Simulation summary

Al5Cu (P-1) by HSE06 -> calculated band gap 0.00 eV
GaBNP (P3m1), pressure: 4 GPa by vdW-DF-cx -> volume 11.5 Å³/atom
CaIn2SnO6 (R3), at 12 GPa by HISS -> calculated smallest direct gap 5.001 eV
NaCl-type cadmium selenide, +1.2% (110) biaxial strain by vdW-DF-cx -> volume 23.1 Å³/atom; vs measured: unstrained CdSe (P63mc): volume 28.05 Å³/atom (diffraction)
MgSbSe2I (C2/m), -1.6% uniaxial strain along [100] by r2SCAN+rVV10 -> calculated smallest direct gap 1.495 eV
B19 AuTi martensite by HSE06 -> lowest optical phonon at the zone centre (negative if imaginary) 75.67 cm⁻¹
AgCu4Sr (F-43m) by BLYP -> volume 17.7 Å³/atom
BiSBr (P21/m), +1.6% biaxial strain in the (100) plane, other dimensions held by evGW@r2SCAN -> calculated smallest direct gap 3.181 eV; vs measured: BiSBr (Pnma): smallest direct gap 1.97 eV (nanostructure, diffuse reflectance)